Calculated properties

formula, symmetry, system, theory, remark, result, experiment
hexagonal GeC, P-6m2, "-3% biaxial strain in the (0001) plane, other dimensions held", HSE06, -, "calculated direct gap Eg,dir 3.141 eV", -
tetragonal MgCuAl, I4mm, -, HSE06, -, enthalpy of formation -0.09 eV per atom, -
BaSrPdAg, Amm2, +1% biaxial strain in the (001) plane, HSE06, -, lowest zone-center optical phonon frequency (negative if imaginary) 57.78 1/cm, -
trigonal CsGeSbI6, P312, -, HSE06, -, "calculated direct gap Eg,dir 3.093 eV", -
MoWGe4, Cmmm, -, r2SCAN, -, cell volume per atom 15.0 Å³/atom, -
wurtzite BeO, P6_3mc, +1.8% shear strain between [11-20] and [0001], PET-OMAD-S (machine-learned potential), -, "Tr(κL)/3 at 300 K 319.5 W/(m·K); in-plane (⊥ c) lattice thermal conductivity at 300 K 320.0 W/(m·K); κL,c(300 K) 318.5 W/(m·K); directionally averaged lattice thermal conductivity at 300 K without isotope scattering 325.7 W/(m·K)", "unstrained BeO (P63mc): thermal conductivity = 2.5 W/(cm K) (approximate), thermal conductivity = 370 W/(m K) (300 K); unstrained BeO (bromellite, P63mc): thermal conductivity = 370 W/(m K) (in the basal plane)"
cubic Hf4CO3, Pm-3m, -, LDA, -, enthalpy of formation -2.24 eV per atom, -
Ti2N2O, Cmc21, -, mBJ, -, electron effective mass m* 1.06 mₑ, -
rhombohedral KNaSn2Br6, R3, -, B3PW91, -, calculated band-gap energy 3.53 eV, -
trigonal MnTaGaC, P-3m1, -, r2SCAN, -, enthalpy of formation -0.38 eV per atom, -
monoclinic ordered GeS0.5Te0.5, Cm, +1% biaxial strain in the (100) plane, HSE06, -, "calculated direct gap Eg,dir 1.085 eV; E_strain 1.198 meV per atom; half-trace of the in-plane stress tensor (compression negative) 0.823 GPa", -
rhombohedral MgCaO2, R-3m, -, r2SCAN, without LO-TO splitting, highest-frequency Γ mode without LO–TO splitting 529 1/cm, -
cubic Ba4O3, P-43m, -, PBEsol, doubtful: the gap is so narrow that the bands may be crossed or inverted, "calculated direct gap Eg,dir 0.336 eV", -
monoclinic Sr2SbAsH2, Pm, -, r2SCAN, -, "frequency of the highest optical mode at Γ in the computed cell 1972 1/cm; energy of mixing ΔE_mix (reference states: SrAsH and SrSbH, both in space group P21/m) 20.33 meV per atom", -
orthorhombic LaPdHgGa2, F222, -, PET-OMat-S (machine-learned potential), -, frequency of the highest optical mode at Γ in the computed cell 222.2 1/cm, -
rhombohedral Ge2MnSe4, R-3m, at 2 GPa, rVV10, -, cell volume per atom 22.1 Å³/atom, -
cubic RhSbSe, P2_13, -, LDA, -, calculated band-gap energy 0.66 eV, -
trigonal SnSiC, P-3m1, -3% uniaxial strain along [1-100], SOGGA, -, "average DOS within approximately ±0.2 eV of the Fermi level 0.148 states/eV per atom; E_strain 8.454 meV per atom; σ (uniaxial, tension positive) -5.260 GPa", -
orthorhombic Sr3PbSe4, Pmmm, -, r2SCAN0, -, "calculated direct gap Eg,dir 3.709 eV", -
hexagonal V2Ru3Ir3, P-6m2, -, PBEsol, -, average DOS within approximately ±0.2 eV of the Fermi level 1.155 states/eV per atom; arithmetic mean of the Voigt and Reuss shear moduli 178.6 GPa; Young's modulus E in the Hill approximation 454.3 GPa; elastic stiffness c11 570.2 GPa; elastic stiffness c12 209.0 GPa; elastic stiffness c13 204.1 GPa, -
trigonal ordered Ge0.75Sn0.25, P3m1, -, TM, doubtful: the cell isn't fully relaxed, cell volume per atom 25.0 Å³/atom, -
Ca2Pt2CoNiP4, C222, -, r2SCAN+rVV10, -, average DOS within approximately ±0.2 eV of the Fermi level 0.395 states/eV per atom; spin polarization near EF -13.39 %; highest spin magnetic moment among all atomic sites 1.484 Bohr magnetons, -
tetragonal LiBiTi2O6, P4mm, -, LDA+U, doubtful: it relaxed to a cell whose proportions differ from the given one's by over 8%, electron effective mass m* 1.01 mₑ, -
monoclinic ScGaAl2N4, Cm, "-3% uniaxial strain along [001], other dimensions held", HSE06, -, "calculated direct gap Eg,dir 4.886 eV", -
rhombohedral GaInSSe, R3m, -, PBEsol, -, cell volume per atom 21.3 Å³/atom, -
trigonal Ti3Sn2S5Se5, P3m1, at 2 GPa, rVV10, -, lowest zone-center optical phonon frequency (negative if imaginary) 18.05 1/cm, -
tetragonal ordered Mg0.5Zn0.5Te, P-4m2, -, r2SCAN, -, cell volume per atom 31.1 Å³/atom, -
BaSb2B2O7, R32, -, r2SCAN, without LO-TO splitting, highest-frequency Γ mode without LO–TO splitting 1010 1/cm, -
tetragonal Sr2PdH4, I4/mmm, -, RPA@r2SCAN, -, enthalpy of formation -0.60 eV per atom, -
monoclinic In2Ga2AlAs2P3, Cm, -, MACE-MPA-0+D3(BJ) (machine-learned potential), -, enthalpy of formation -0.32 eV per atom, -
rhombohedral KNaLiAs, R3m, -, MACE-MPA-0 (machine-learned potential), -, enthalpy of formation -0.45 eV per atom, -
orthorhombic As4Se3O4, Amm2, -, HSE03, -, cell volume per atom 16.8 Å³/atom, -